Calculated properties

r²SCAN gives Nb27O (I4/mmm) (spin-unpolarized) a mass per unit volume of 8.49 g/cm3, a cohesive energy (E_coh) of 6.46 eV atom⁻¹ and a total DOS at the Fermi energy of 1.148 per eV per atom.
r²SCAN+rVV10 gives Sc3Ge6N11 (P4bm) a mass per unit volume of 4.78 g/cm3, an energy relative to the most stable decomposition products of 251 meV atom⁻¹ and a cohesive energy (E_coh) of 5.07 eV atom⁻¹.
r²SCAN gives a (01-13) slab of AcHf2N3 (P-3m1) a surface formation energy of 1.2 J m⁻².
r²SCAN predicts that ScNbC2 (R-3m) has a mass per unit volume of 5.71 g/cm3, an energy relative to the most stable decomposition products of -39 meV atom⁻¹, a cohesive energy (E_coh) of 7.17 eV atom⁻¹ and a total DOS at the Fermi energy of 0.13 per eV per atom.
Experimentally, CuInSe2 (I-42d) has a volume of 24.30 Å³/atom (293 K, diffraction). r²SCAN+rVV10 gives chalcopyrite copper indium selenide an atomic volume of 24 Å³/atom.
r²SCAN+rVV10 gives Bi2In3S7 (C2/m) a mass per unit volume of 5.55 g/cm3, an energy relative to the most stable decomposition products of 70 meV atom⁻¹ and a cohesive energy (E_coh) of 3.44 eV atom⁻¹.
r²SCAN gives interstitial F in MnP-type NiSi (Pnma) a volume occupied by a single inserted F atom of 16.6 Å³ and a net cell magnetic moment change ΔM for one added F atom of 0.00 μ_B.
r²SCAN gives Sc2CO (R-3m) a calculated energy band gap of 0.0 eV.
r²SCAN+DMFT at 600 K with a fixed double counting, paramagnetic gives Co7Ga3 (C2/m) (double counting: fixed, kelvin: 600) a charge gap of the paramagnetic DMFT solution of 0.0 eV.
r²SCAN gives Mg3In5 (Cmmm) an E_form of -0.1 eV atom⁻¹.
r²SCAN+rVV10 gives a (110) slab of Sb3O4F (P2/c) an ionization potential of 5.6 eV.
r²SCAN gives Sr3(BO3)P (P63/mmc) a calculated Eg^dir of 2.70 eV.